r2SCAN+rVV10 run on Cs₃SbO₃ (P2₁3), (100) face, terminated by 2 Cs, with O beneath, from the bulk band edges finished: electron affinity χ = -0.28 eV
HSE06 hybrid DFT run on CsAuCl4 (C2/c), (111) surface, ending in Cl over Cl, Cl, Cl and Cs, from the bulk band edges finished: electron affinity χ = 5.07 eV
r2SCAN+rVV10 run on Cu2Al2Te3S (C2), (110) surface, ending in Te over Al, from the bulk band edges finished: electron affinity χ = 3.91 eV
r2SCAN meta-GGA run on CsOH·2H₂O (Pca2₁), (010) face, O-terminated, with H beneath, from the bulk band edges finished: electron affinity χ = 0.61 eV
HSE06 hybrid DFT run on Sc2Se3 (C2/c), (010) surface, ending in ScSe2 over Sc2Se2, from the bulk band edges finished: electron affinity χ = 4.33 eV
HSE06 hybrid DFT run on rock-salt CaSe, (210) face, terminated by half a layer of CaSe, with CaSe beneath, from the bulk band edges finished: electron affinity χ = 2.31 eV; vs expt.: CaSe (Fm-3m): electron affinity = 2.32 eV (temperature dependence of conductivity and thermionic emission)
HSE06 hybrid DFT run on A-site-ordered perovskite CaCu₃Mn₄O₁₂, (310) face, O-terminated, with 2 Mn (out of Cu₂Mn₂) and O beneath, from the bulk band edges finished: electron affinity χ = 5.31 eV
r2SCAN meta-GGA run on Mg₃MoO₆ (R3), (11-20) face, O-terminated, with 2 O beneath, from the bulk band edges finished: electron affinity χ = 5.04 eV